{"compound": "α-Mg3Bi2", "space_group": "P-3m1", "method": "PET-OMat-S (machine-learned potential)", "bulk modulus K [GPa]": 39, "observed": "bulk modulus 37 GPa (trigonal CaAl2Si2-type, 300 K, equation of state fit to powder XRD)"}
{"compound": "rhombohedral ZnTiCl6", "space_group": "R-3, #148", "method": "PET-MAD-S 1.6 (machine-learned potential)", "bulk modulus K [GPa]": 33}
{"compound": "tetragonal Sr3MgO4", "space_group": "P4/mmm, #123", "system": "at the lattice parameters of Ca3MgO4", "method": "GGA-PBEsol", "bulk modulus K [GPa]": 213}
{"compound": "cubic Ag", "space_group": "Fm-3m, #225", "method": "GGA-PBEsol", "bulk modulus K [GPa]": 119, "observed": "bulk modulus 105 GPa (adiabatic)"}
{"compound": "zinc-blende AlSb", "method": "rSCAN", "bulk modulus K [GPa]": 56, "observed": "bulk modulus 56 GPa"}
{"compound": "trigonal Ti3Ta3Al2C4", "space_group": "P-3m1, #164", "method": "PET-MAD-S 1.6 (machine-learned potential)", "bulk modulus K [GPa]": 160}
{"compound": "tetragonal Al2AsSb", "space_group": "P-4m2, #115", "method": "GGA-PBE", "bulk modulus K [GPa]": 56}
{"compound": "trigonal MgB2F8", "space_group": "P-3m1, #164", "method": "SevenNet-0+D3(BJ) (machine-learned potential)", "bulk modulus K [GPa]": 27}
{"compound": "tetragonal SiGe", "space_group": "I-4m2, #119", "method": "GGA-PBEsol", "bulk modulus K [GPa]": 82}
{"compound": "trigonal HfZrCN", "space_group": "P3m1, #156", "method": "PET-MAD-S 1.6 (machine-learned potential)", "bulk modulus K [GPa]": 222}
{"compound": "B2 RuGa", "method": "r²SCAN", "bulk modulus K [GPa]": 227}
{"compound": "α-Cr", "method": "r²SCAN", "bulk modulus K [GPa]": 285, "observed": "bulk modulus 160.1 GPa (293 K)"}
{"compound": "orthorhombic HfZrSiGe", "space_group": "Pmma, #51", "method": "MACE-MPA-0 (machine-learned potential)", "remark": "doubtful", "bulk modulus K [GPa]": 130}
{"compound": "InGa2Sb3", "space_group": "Cm", "method": "PET-MAD-S 1.6+D3(BJ) (machine-learned potential)", "bulk modulus K [GPa]": 47}
{"compound": "orthorhombic Fe2Pt3PdNi2", "space_group": "Pmm2, #25", "method": "EAM (force field)", "bulk modulus K [GPa]": 204}
{"compound": "W", "space_group": "Im-3m", "method": "SevenNet-0 (machine-learned potential)", "bulk modulus K [GPa]": 300, "observed": "bulk modulus 311 GPa (bcc)"}
{"compound": "tetragonal HfNbN2", "space_group": "P4/mmm, #123", "system": "at the lattice parameters of HfZrN2", "method": "GGA-PBEsol", "bulk modulus K [GPa]": 239}
{"compound": "tetragonal Fe2Pt3Ni3", "space_group": "P4mm, #99", "method": "EAM (force field)", "bulk modulus K [GPa]": 187}
{"compound": "orthorhombic ErTiC4", "space_group": "Pmmm, #47", "method": "PET-OMat-S (machine-learned potential)", "bulk modulus K [GPa]": 183}
{"compound": "monoclinic In2GeSiO7", "space_group": "Cm, #8", "method": "MACE-MPA-0 (machine-learned potential)", "bulk modulus K [GPa]": 129}
{"compound": "fcc Pb", "method": "PET-OMat-S (machine-learned potential)", "bulk modulus K [GPa]": 41, "observed": "bulk modulus 43.4 GPa (single crystal, from elastic constants)"}
{"compound": "CsCl-type LiPb", "method": "r²SCAN+D3(BJ)", "bulk modulus K [GPa]": 39}
{"compound": "hexagonal MgIn2SnO6", "space_group": "P-6m2, #187", "method": "MACE-MPA-0 (machine-learned potential)", "bulk modulus K [GPa]": 139}
{"compound": "cubic Ba2TaTiO6", "space_group": "Fm-3m, #225", "method": "GGA-PBE", "bulk modulus K [GPa]": 163}
{"compound": "VFeSb", "space_group": "F-43m", "method": "PET-OMat-S (machine-learned potential)", "bulk modulus K [GPa]": 150}
{"compound": "orthorhombic Sr3TiRu2O9", "space_group": "Cmmm, #65", "method": "SevenNet-0 (machine-learned potential)", "bulk modulus K [GPa]": 159}
{"compound": "tetragonal CeNO4", "space_group": "I4_1/amd, #141", "method": "SevenNet-l3i5 (machine-learned potential)", "bulk modulus K [GPa]": 102}
{"compound": "tetragonal MnIrGa2", "space_group": "P4/mmm, #123", "method": "PET-OMat-S (machine-learned potential)", "bulk modulus K [GPa]": 130}
{"compound": "B4NP3", "space_group": "R3m", "method": "PET-MAD-S 1.6 (machine-learned potential)", "bulk modulus K [GPa]": 193}
{"compound": "rhombohedral NaBiTe2", "space_group": "R-3m, #166", "method": "GGA-PBE", "bulk modulus K [GPa]": 27}
{"compound": "Cd4HgS5", "space_group": "Imm2", "method": "LDA", "bulk modulus K [GPa]": 64}
{"compound": "hexagonal PbReO3", "space_group": "P6_3mc, #186", "method": "MACE-MPA-0 (machine-learned potential)", "remark": "doubtful: it relaxed to a cell whose proportions differ from the given one's by over 8%", "bulk modulus K [GPa]": 52}